According to LDA, CaLaPd2As2 (space group P-3m1) has a near-Fermi-level density of states (DOS, window half-width ≈ 0.2 eV) of 0.313 states/eV per atom.
At the r2SCAN level, orthorhombic Mo3 Nb2 Ta1 (space group Cmmm) shows a bulk resistivity at room temperature of 6.2 μΩ-cm.
According to r2SCAN, CdZnSnSe4 (space group I-4) has a cell volume per atom of 27.5 Å³ per atom.
At the r2SCAN level, monoclinic Bi1 O2 (space group C2/c) (ε_[001] = +2%, uniaxial) shows a wavenumber of the lowest-lying optical phonon at the Brillouin zone centre (negative if imaginary) of 55.94 1/cm, a mean clamped-ion dielectric constant of 6.220 and a long-wavelength refractive index n∞ averaged over polarisation directions of 2.494.
According to PBEsol, trigonal Ca1 Cd2 O3 (space group P-3m1) has a cell volume per atom of 13.1 Å³ per atom.
According to PBEsol, triclinic Cd2 Mg3 Te6 Zn1 (space group P1) has a computed energy gap of 1.49 eV.
According to HSE06, Cu2GaAlO2Se2 (space group C2) (remark: doubtful) has a computed energy gap of 0.86 eV.
According to PBEsol, monoclinic Be2 N3 Sb1 Si2 (space group C2) has a computed energy gap of 1.33 eV.
At the LDA (VWN) level, tetragonal Cl4 Cu2 Zn1 (space group P-42m) shows an orientationally averaged effective hole mass (harmonic average) of 1.590 mₑ.
At the HISS level, CaZnSi (space group P63/mmc) shows a near-Fermi-level density of states (DOS, window half-width ≈ 0.2 eV) of 0.078 states/eV per atom.
At the PET-MAD-S 1.6 (machine-learned potential) level, monoclinic Bi3 K3 S2 Se3 Te1 (space group Cm) shows a GH of 19.63 GPa, a VRH Young's modulus of 49.26 GPa, a maximum phonon frequency at Γ (simulation cell) of 208.4 1/cm, an alloy formation enthalpy from the R3m parent compounds KBiSSe and KBiTeSe of 14.18 meV per atom, a Hill-averaged Poisson ratio of 0.255 and a longitudinal acoustic velocity (polycrystalline average) of 3.353 km s⁻¹.
At the HSE12s level, RhCu5 (space group Cmmm) shows a Debye temperature derived from elastic moduli of 321.0 K.
In the lab, unstrained O4 Pb1 W1 (I41/a) shows a band gap of 4.7 eV (thermoluminescence and photocurrent). At the HSE06 level, tetragonal O4 Pb1 W1 (space group I41/a) (lattice parameters set to CaWO4 values) shows a computed energy gap of 3.65 eV.
According to PET-OMat-S (machine-learned potential), rhombohedral F6 K1 Rh1 (space group R-3) (pressure: 20 GPa) has a cell volume per atom of 10.8 Å³ per atom.
According to optB86b-vdW, tetragonal Ag1 In1 Ti1 Zn1 (space group P4mm) has a ΔHf of -0.11 eV per atom.
According to rVV10, trigonal Hf2 Se4 Ta1 Te2 (space group P3m1) has a near-Fermi-level density of states (DOS, window half-width ≈ 0.2 eV) of 0.400 states/eV per atom, a GH of 21.62 GPa, a VRH Young's modulus of 53.69 GPa, an elastic tensor component C11 of 94.23 GPa, an elastic tensor component C12 of 20.73 GPa and an elastic tensor component C13 of 14.17 GPa.